Calculated properties

[r2SCAN] β-Si3N4 (space group P63/m), (0001) surface, 4.4 Å film: calculated minimum direct band gap = 1.750 eV [experiment: bulk Si3N4 (Fd-3m): band gap = 4.85 eV (powder, soft X-ray emission and absorption)]
[WC] (010)-oriented β-zirconium monosilicide surface (space group Cmcm), 10.0 Å film (remark: doubtful: it includes the strain energy of another functional's geometry): E_surf = 2.15 J m⁻²
[PBE] costibite CoSbS (space group Pmn21), Ga substituting for Co, 1 in 8 (remark: doubtful: the average over energy may be far from the value at the Fermi level itself, and can even change the other way): density of states within about 0.4 eV of the Fermi energy = 0.307 states/eV per atom
[LDA] (11-20)-oriented δ-tungsten mononitride surface, 7.1 Å film: density of states within about 0.2 eV of the Fermi energy = 0.646 states/eV per atom
[optB88-vdW] (001)-oriented rutile ruthenium(IV) oxide surface, 7.7 Å film: density of states within about 0.2 eV of the Fermi energy = 0.524 states/eV per atom
[PBEsol] NbNiSi (niobium nickel silicide) (space group F-43m), neutral Ni on the Nb site (Ni_Nb), 24-atom cell, from the pure elements: E_f = 0.04 eV
[rev-vdW-DF2] ω-zirconium, neutral C interstitial (C_i), 36-atom cell: density of states within about 0.4 eV of the Fermi energy = 1.025 states/eV per atom
[PBEsol] TiTaSi4 (space group P21/m): formation energy = -0.52 eV atom⁻¹
[PBEsol] Y2TaNbO8 (space group C2), P substituting for O (site 1 of 4), 1 in 16: total spin magnetic moment of the cell = 1 μB, maximum atom-resolved spin moment = 0.323 μB
[PBEsol] MnCo2Ge (space group Fm-3m), (110) surface, 8.0 Å film: density of states within about 0.2 eV of the Fermi energy = 0.721 states/eV per atom, spin polarisation near the Fermi level = 19.12 %, maximum atom-resolved spin moment = 3.409 μB
[PBE+D3(BJ)] W2SSe3 (space group P2/m), sheet, 2 layers: ionization potential (IP) = 4.71 eV
[PET-OMat-S (machine-learned potential)] SrNi2As2 (strontium nickel arsenide) (space group I4/mmm): V/N = 17.9 Å3/atom
[PBE] (0001)-oriented titanium(III) oxide surface (space group R-3c), 9.2 Å film: density of states within about 0.2 eV of the Fermi energy = 0.985 states/eV per atom
[PBE] VPt3 (space group Pm-3m), (111) surface, 4.5 Å film: density of states within about 0.2 eV of the Fermi energy = 0.994 states/eV per atom, spin polarisation near the Fermi level = 16.75 %, maximum atom-resolved spin moment = 0.189 μB
[GFN1-xTB (tight binding)] TaNbW2S8 (tantalum niobium tungsten sulfide) (space group Pmm2), Mo dopant on a W site (Mo_W) (site 2 of 2), 1 in 4: density of states within about 0.4 eV of the Fermi energy = 0.501 states/eV per atom
[PBE] HfZr3 (space group P63/mmc), Na substituting for Zr, 16.7% Na: density of states within about 0.4 eV of the Fermi energy = 1.085 states/eV per atom